1. rhombohedral CuSbC2O6 (R-3), pressure: 3 GPa: PBEsol length of lattice vector a 4.860 angstrom, lattice constant c 15.70 angstrom, mass per unit volume 4.735 g cm⁻³, average distance from each atom to its closest neighbor 1.484 angstrom, minimum distance from Sb to its nearest neighbors 2.307 angstrom, longest Sb–neighbour distance in the first coordination sphere 2.307 angstrom
2. Na3CuO3 (P42/mnm), +0.75% biaxial strain in the (110) plane: PBEsol strain along the (110) plane normal -0.407 %
3. orthorhombic PbVOF4 (Fdd2): PBE+U maximum local spin moment 1.050 μ_B
4. orthorhombic In2Al2AsSb3 (Pmm2), ε_biax = +1.6% in the (100) plane: PET-OMAD-S (machine-learned potential) frequency of the lowest Γ-point optical mode (negative values denote imaginary frequencies) 41.68 1/cm
5. orthorhombic lanthanum scandium oxide, ε_biax = -1% in the (001) plane: PBEsol hole effective mass (harmonic mean over directions) 0.989 m₀, elastic strain energy 2.388 meV atom⁻¹, mean in-plane stress σ∥ (positive = tensile) -2.730 GPa
6. trigonal GeTa2C2Sn (P3m1): LDA length of lattice vector a 3.358 angstrom, lattice constant c 10.06 angstrom, mass per unit volume 9.760 g cm⁻³, average distance from each atom to its closest neighbor 2.153 angstrom
7. orthorhombic Cs2AgInBr3Cl3 (Cmcm): PET-OMAD-S (machine-learned potential) bulk modulus B0 27 GPa
8. hexagonal NbMoCo6 (P-6m2), -2.25% uniaxial strain parallel to [0001]: r²SCAN (remark: doubtful) N(E) within ~0.2 eV of EF 0.508 states/eV per atom, spin polarization near the Fermi level -39.13 %, maximum local spin moment 0.825 μ_B
9. hexagonal LiRh (P-6m2), ε_biax = -2% in the (0001) plane: LDA Fermi-surface average of vF 4.874 10⁵ m/s, elastic strain energy 15.49 meV atom⁻¹, mean in-plane stress σ∥ (positive = tensile) -10.50 GPa
10. chalcopyrite beryllium silicon nitride, -1.2% uniaxial strain parallel to [001]: r²SCAN elastic strain energy 1.179 meV atom⁻¹, uniaxial stress (tension positive) -3.864 GPa
11. 1T-niobium(IV) telluride (P-3m1): PBE+D2 atomic volume 27 Å^3/atom [experiment: NbTe2 (C2/m): volume = 26.20 Å³/atom (diffraction)]
12. monoclinic SnSiO4 (C2), ε_biax = +2.4% in the (010) plane: GW (G0W0 from PBE) calculated bandgap energy 4.7 eV
13. trigonal Mg2GeO4 (magnesium orthogermanate) (P-3m1), ε_biax = -1% in the (0001) plane: MACE-MPA-0 (machine-learned potential) atomic volume 11 Å^3/atom [experiment: unstrained Mg2GeO4 (Fd-3m): volume = 10.01 Å³/atom (diffraction)]
14. InGaN2 (P3m1), -1.5% biaxial strain in the (0001) plane: GW (G0W0 from PBE) calculated minimum direct energy gap 1.090 eV [experiment: In0.5Ga0.5N (alloy, wurtzite, P63mc): band gap = 1.75 eV (film, 295 K, optical absorption)]
15. hexagonal Ni (nickel) (P6_3/mmc): r²SCAN atomic volume 11 Å^3/atom [experiment: Ni (Fm-3m): volume = 10.94 Å³/atom (diffraction)]
16. β-quartz germanium(IV) oxide: PBE0 calculated bandgap energy 5.4 eV [experiment: GeO2 (rutile, P42/mnm): band gap = 4.68 eV (10 K, optical absorption)]
17. cubic LiAg2Bi (Fm-3m), in the LiAg2Sb lattice: PBEsol (remark: doubtful) N(E) within ~0.2 eV of EF 0.159 states/eV per atom
18. tetragonal TaTi4C5 (I4/mmm): PBEsol N(E) within ~0.2 eV of EF 0.228 states/eV per atom
19. monoclinic Ti3VC2N2 (Cm), ε_biax = -1.2% in the (001) plane: PW91 N(E) within ~0.2 eV of EF 0.433 states/eV per atom, elastic strain energy 5.363 meV atom⁻¹, mean in-plane stress σ∥ (positive = tensile) -7.597 GPa
20. hexagonal Ca2H3PO6 (P-62m), +3.6% uniaxial strain parallel to [0001]: GLLB-SC calculated minimum direct energy gap 4.365 eV
21. orthorhombic WSnS4 (Cmmm), in the VSnS4 lattice: rSCAN N(E) within ~0.2 eV of EF 0.542 states/eV per atom
22. tetragonal In2SbBi (P4mm): revTPSS (remark: doubtful) N(E) within ~0.2 eV of EF 0.327 states/eV per atom
23. Hf2TiSnO8 (P-42m): HSE03 calculated minimum direct energy gap 4.571 eV
24. wurtzite indium monoarsenide (P6_3mc): GFN1-xTB (tight binding) GH 14.06 GPa, Young's modulus (Voigt–Reuss–Hill average) 38.75 GPa, elastic tensor component C11 72.18 GPa, elastic tensor component C12 45.87 GPa, elastic tensor component C13 37.78 GPa, elastic tensor component C33 90.78 GPa [experiment: InAs (F-43m): shear modulus = 28 GPa, Young's modulus = 74 GPa]
25. VPtTe4 (P2/m), at 6 GPa: PET-OMat-S (machine-learned potential) atomic volume 24 Å^3/atom
26. orthorhombic MgCd2HgSe4 (Pmm2), +3% uniaxial strain parallel to [010]: PBE hole effective mass (harmonic mean over directions) 0.197 m₀, elastic strain energy 3.235 meV atom⁻¹, uniaxial stress (tension positive) 1.221 GPa
27. orthorhombic Mg2CdPb (Pmm2): PBE length of lattice vector a 3.371 angstrom, length of lattice vector b 5.345 angstrom, lattice constant c 5.398 angstrom, mass per unit volume 6.287 g cm⁻³, average distance from each atom to its closest neighbor 3.136 angstrom, minimum distance from Cd to its nearest neighbors 3.104 angstrom
28. rock-salt KBr (Fm-3m), at 1 GPa: PBE+D3(BJ) conduction-band effective mass 0.37 m₀ [experiment: KBr (Fm-3m) at ambient pressure: electron mass = 0.7 m_e (polaron, cyclotron resonance)]
29. monoclinic CsSrGa4H4 (P2/m): r²SCAN DOS(EF) 0.132 states/eV per atom
30. CsCl-type PdMn: PBE atomic volume 15 Å^3/atom [experiment: volume = 15.63 Å³/atom (diffraction)]
31. Sr2RuSnO6 (I4/m), +1.6% biaxial strain in the (001) plane: PBEsol calculated bandgap energy 0.0 eV
32. CdZnTe2 (P3m1): PBE atomic volume 33 Å^3/atom